Simulation summary

cubic cesium silver antimony chloride (-1.5% biaxial strain in the (001) plane) was studied in DFT-PBEsol (remark: without LO-TO splitting), where its highest-frequency Γ mode without LO–TO splitting equals 280 cm^-1. In experiments on unstrained Cs2AgSbCl6 (Fm-3m), the highest zone-centre phonon is 288 cm⁻¹ (powder, Raman).
MgMnTe2 (P3m1) was studied in DFT-PBEsol (remark: not the ground state; without LO-TO splitting), where its highest-frequency Γ mode without LO–TO splitting equals 248 cm^-1.
Within SevenNet-0 (machine-learned potential), PtNiCo3 (P3m1) (remark: without LO-TO splitting) is found to have a highest-frequency Γ mode without LO–TO splitting of 280 cm^-1.
Within PBE+D3(BJ), cuprite cuprous oxide (-0.75% uniaxial strain along [001]) (remark: without LO-TO splitting) is found to have a highest-frequency Γ mode without LO–TO splitting of 646 cm^-1. When unstrained Cu2O (cuprite, Pn-3m) is measured, the highest zone-centre phonon is 605 cm⁻¹ (single crystal, infrared reflectance with Kramers-Kronig transformation).
AgSbS2 (silver antimony sulfide) (R3m) was studied in DFT-PBEsol (remark: without LO-TO splitting), where its highest-frequency Γ mode without LO–TO splitting equals 343 cm^-1.
Within SevenNet-0 (machine-learned potential), YScN2 (C2/m) (+0.8% uniaxial strain along [100]) (remark: without LO-TO splitting) is found to have a highest-frequency Γ mode without LO–TO splitting of 611 cm^-1.
ordered InP0.25As0.5Sb0.25 (Amm2) was studied in PET-OMat-S (machine-learned potential) (remark: without LO-TO splitting), where its highest-frequency Γ mode without LO–TO splitting equals 271 cm^-1.
antiperovskite Ca3SnO (+1.5% biaxial strain in the (001) plane) was studied in MACE-MPA-0+D3(BJ) (machine-learned potential) (remark: without LO-TO splitting), where its highest-frequency Γ mode without LO–TO splitting equals 304 cm^-1.
Within PET-OMat-S (machine-learned potential), MoPdSi (F-43m) (remark: without LO-TO splitting) is found to have a highest-frequency Γ mode without LO–TO splitting of 224 cm^-1.
Cd3SnTe4 (R3m) (on the lattice of SnGe3Te4) was studied in PET-OMat-S (machine-learned potential) (remark: without LO-TO splitting), where its highest-frequency Γ mode without LO–TO splitting equals 100 cm^-1.
trigonal tellurium (+2% uniaxial strain along [1-100]) was studied in PBE+D3 (remark: without LO-TO splitting), where its highest-frequency Γ mode without LO–TO splitting equals 138 cm^-1. Measurements on unstrained Te (trigonal, P3121) find a highest zone-centre phonon of 140 cm⁻¹ (300 K, Raman scattering).
Within SevenNet-l3i5 (machine-learned potential), Sr3Zr2PbO9 (P4/mmm) (remark: without LO-TO splitting) is found to have a highest-frequency Γ mode without LO–TO splitting of 733 cm^-1.
MoSSe (P-6m2) (-1% uniaxial strain along [0001]) was studied in GFN1-xTB (tight binding) (remark: doubtful: it relaxed to a cell whose proportions differ from the given one's by over 8%; without LO-TO splitting), where its highest-frequency Γ mode without LO–TO splitting equals 390 cm^-1. In experiments on MoSSe (Janus 2H-type monolayer, P3m1), the highest zone-centre phonon is 441 cm⁻¹ (monolayer, 298 K, Raman).
Within DFT (r2SCAN), chalcopyrite zinc germanium arsenide (remark: without LO-TO splitting) is found to have a highest-frequency Γ mode without LO–TO splitting of 275 cm^-1. In experiments on it, the highest zone-centre phonon is 276 cm⁻¹ (room-temperature micro-Raman).
Mg5ZnO6 (P31m) (at 15 GPa) was studied in DFT-PBEsol (remark: without LO-TO splitting), where its highest-frequency Γ mode without LO–TO splitting equals 631 cm^-1.
A 2D sheet of AlCl3 (aluminum chloride) (+1% biaxial strain in its plane) was studied in PET-OMat-S (machine-learned potential) (remark: without LO-TO splitting), where its highest-frequency Γ mode without LO–TO splitting equals 463 cm^-1.
Within PET-OMat-S+D3(BJ) (machine-learned potential), Cd2Ti2P3Cl3 (C2/m) (remark: without LO-TO splitting) is found to have a highest-frequency Γ mode without LO–TO splitting of 369 cm^-1.
Within DFT-PBEsol, hcp cadmium (remark: without LO-TO splitting) is found to have a highest-frequency Γ mode without LO–TO splitting of 95 cm^-1.
TaSbSe5 (P2/m) was studied in MACE-MPA-0 (machine-learned potential) (remark: without LO-TO splitting), where its highest-frequency Γ mode without LO–TO splitting equals 240 cm^-1.
RbLiH2 (P4/mmm) was studied in PBE+SOC (remark: without LO-TO splitting), where its highest-frequency Γ mode without LO–TO splitting equals 884 cm^-1.
Within DFT-PBE, cubic perovskite barium zirconate (at 9 GPa) (remark: without LO-TO splitting) is found to have a highest-frequency Γ mode without LO–TO splitting of 537 cm^-1. As measured, BaZrO3 (cubic perovskite, Pm-3m) at ambient pressure has a highest zone-centre phonon of 516 cm⁻¹ (single crystal, infrared reflectivity with Kramers-Kronig analysis).
MgAl3 (Cmmm) (-3% biaxial strain in the (001) plane) was studied in MACE-MPA-0 (machine-learned potential) (remark: without LO-TO splitting), where its highest-frequency Γ mode without LO–TO splitting equals 330 cm^-1.
InF3 (indium fluoride) (R-3c) was studied in DFT-PBE (remark: without LO-TO splitting), where its highest-frequency Γ mode without LO–TO splitting equals 569 cm^-1.
CuPt-ordered In0.5Ga0.5Sb was studied in DFT (LDA) (remark: without LO-TO splitting), where its highest-frequency Γ mode without LO–TO splitting equals 213 cm^-1.
Within SevenNet-0 (machine-learned potential), a 2D sheet of ReMoTe4 (remark: doubtful: it relaxed to a cell whose proportions differ from the given one's by over 8%; without LO-TO splitting) is found to have a highest-frequency Γ mode without LO–TO splitting of 195 cm^-1.
Within DFT (r2SCAN), InI (indium(I) iodide) (Cmcm) (remark: without LO-TO splitting) is found to have a highest-frequency Γ mode without LO–TO splitting of 82 cm^-1.
Within DFT-PBE, Mg2Pb (magnesium plumbide) (Fm-3m) (remark: without LO-TO splitting) is found to have a highest-frequency Γ mode without LO–TO splitting of 193 cm^-1.
Within DFT-PBEsol, Ca2VN3 (C2/c) (+2.25% biaxial strain in the (001) plane) (remark: without LO-TO splitting) is found to have a highest-frequency Γ mode without LO–TO splitting of 914 cm^-1.
Fe2Pt2Ni (I4mm) was studied in PET-OMat-S (machine-learned potential) (remark: without LO-TO splitting), where its highest-frequency Γ mode without LO–TO splitting equals 263 cm^-1.
AgYS2 (R-3m) was studied in DFT-PBEsol (remark: without LO-TO splitting), where its highest-frequency Γ mode without LO–TO splitting equals 273 cm^-1.
Within PET-OMAD-S (machine-learned potential), ordered In0.5Al0.5As0.25Sb0.75 (Pmm2) (+1.6% biaxial strain in the (100) plane, other dimensions held) (remark: without LO-TO splitting) is found to have a highest-frequency Γ mode without LO–TO splitting of 313 cm^-1.
Within CHGNet 0.3.0 (machine-learned potential), Te2MoO9 (P4/mmm) (remark: without LO-TO splitting) is found to have a highest-frequency Γ mode without LO–TO splitting of 807 cm^-1.